Calculated properties

tetragonal silver selenogallate in #115, Zn_Ga, 1 in 8; r2SCAN; substitutional energy 0.34 eV
ScNbO4 in C2/c, (010) surface, 15.7 Å film; HISS (remark: doubtful: the cells may differ in a second way, such as a distortion that only some of them made, so their differences needn't come from the stated change); theoretical lowest direct bandgap 5.782 eV; vs measured: bulk ScNbO4 (monoclinic wolframite-type, P2/c): band gap = 4.8 eV (powder, UV-vis diffuse reflectance)